With PBEsol+D3, we obtain for Ag3SeF (R3) (remark: doubtful: it relaxed to a cell whose proportions differ from the given one's by over 8%) a lowest zone-centre optic mode frequency (negative when imaginary) of 66.76 cm^-1.
Calculations on β-molybdenum digermanide (-0.8% uniaxial strain along [001]) with r2SCAN meta-GGA yield a lowest zone-centre optic mode frequency (negative when imaginary) of 189.2 cm^-1.
With DFT (PBEsol), we obtain for Al4PAsSb2 (R3m) (+2.4% shear strain between [1-100] and [11-20]) a lowest zone-centre optic mode frequency (negative when imaginary) of 40.96 cm^-1.
Calculations on Au2AgCoIn2 (C2) with DFT (PBEsol) (remark: not the ground state) yield a lowest zone-centre optic mode frequency (negative when imaginary) of 28.05 cm^-1.
Calculations on CoTe5 (P2/m) (at 1 GPa) with r2SCAN meta-GGA yield a lowest zone-centre optic mode frequency (negative when imaginary) of -34.97 cm^-1.
With DFT (PBEsol), we obtain for CaZn2Ga4 (I4/mmm) a lowest zone-centre optic mode frequency (negative when imaginary) of -41.26 cm^-1.
Calculations on ScRuNiIn (F-43m) with optPBE-vdW yield a lowest zone-centre optic mode frequency (negative when imaginary) of 155.2 cm^-1.
Calculations on Ti2WPt (Fm-3m) with EAM (force field) yield a lowest zone-centre optic mode frequency (negative when imaginary) of 134.6 cm^-1.
With r2SCAN meta-GGA, we obtain for chalcopyrite magnesium silicon nitride (I-42d) (at 10 GPa) a lowest zone-centre optic mode frequency (negative when imaginary) of 317.1 cm^-1, an orientation-averaged phonon thermal conductivity at 300 K of 77.66 W/m·K, a phonon thermal conductivity perpendicular to the c-axis at 300 K of 81.27 W/m·K, a c-axis lattice thermal conductivity at 300 K of 70.46 W/m·K and an isotopically pure lattice thermal conductivity κ_pure at 300 K, averaged over x, y and z of 83.41 W/m·K. In the lab, MgSiN2 (Pna21) at ambient pressure shows a thermal conductivity of 23 W/(m K) (polycrystal, 300 K) and a thermal conductivity of 23 W/(m K) (ceramic, 300 K).
With HSE06 hybrid DFT, we obtain for RhPt2Cu (Pmmm) a lowest zone-centre optic mode frequency (negative when imaginary) of 63.66 cm^-1.
With DFT-LDA, we obtain for CoN (F-43m) (-3% uniaxial strain along [110]) a lowest zone-centre optic mode frequency (negative when imaginary) of 656.0 cm^-1.
Calculations on Bi2SnTe (I-42d) with DFT-LDA yield a lowest zone-centre optic mode frequency (negative when imaginary) of -37.78 cm^-1.